Computed values

At the vdW-DF-cx level, ZrSn<sub>2</sub>Se<sub>6</sub> [R-3, no. 148] shows a density of states within about 0.2 eV of the Fermi energy of 0.332 states/eV per atom.
According to BLYP, RuNiCuAl<sub>3</sub> [Amm2, no. 38] has a density of states within about 0.2 eV of the Fermi energy of 0.522 states/eV per atom.
At the PBEsol+SOC level, HfNi<sub>2</sub>Si<sub>2</sub> [I4/mmm, no. 139] shows a density of states within about 0.2 eV of the Fermi energy of 0.532 states/eV per atom.
According to GGA-PBEsol, ScZr3O [Pm-3m] has a density of states within about 0.2 eV of the Fermi energy of 0.984 states/eV per atom, an isotropic shear modulus μ (Hill approximation) of 65.01 GPa, a polycrystalline Young's modulus (Hill) of 166.4 GPa, a C<sub>11</sub> of 200.0 GPa, a C<sub>12</sub> of 89.04 GPa and a C<sub>44</sub> of 72.27 GPa.
According to BEEF-vdW, MnSe2 [P63/mmc] (remark: not the ground state; doubtful) has a density of states within about 0.2 eV of the Fermi energy of 0.433 states/eV per atom.
According to optB88-vdW, Co<sub>3</sub>CuAl<sub>2</sub> [P4mm, no. 99] (-1.5% biaxial strain in the (001) plane) has a density of states within about 0.2 eV of the Fermi energy of 0.783 states/eV per atom, a spin polarisation in the vicinity of the Fermi level of -42.21 %, a maximum spin magnetic moment on a single atom of 1.310 Bohr magnetons, an energy difference ΔE with respect to the unstrained lattice of 2.483 meV per atom and an avg. in-plane stress (+ = tension) of -2.214 GPa.
At the SCAN level, FeB-type TiSi [Pnma, no. 62] shows a density of states within about 0.2 eV of the Fermi energy of 0.274 states/eV per atom.
At the LAK level, Mo (+3% uniaxial strain along [001]) shows a density of states within about 0.2 eV of the Fermi energy of 0.556 states/eV per atom, a Fermi velocity averaged over the Fermi surface of 7.961 10⁵ m/s, a directionally averaged bare plasma frequency of 7.904 eV, a basal-plane Drude plasma energy ħω_p of 7.930 eV, an unscreened plasma frequency along c of 7.851 eV and an orientation-averaged ρλ product of 7.071 10⁻¹⁶ Ω m². Measurements on Mo (Im-3m) find a product of resistivity and mean free path of 6.2 10⁻¹⁶ Ω m² (film, 295 K, by Fuchs' model, Fuchs-Sondheimer fit of resistivity against thickness). Measurements on unstrained Mo (Im-3m) find a plasma energy of 7.46 eV (by Drude fit to optical constants), a plasma energy of 5.78 eV (from infrared Drude fit, optical) and a plasma energy of 7.5 eV.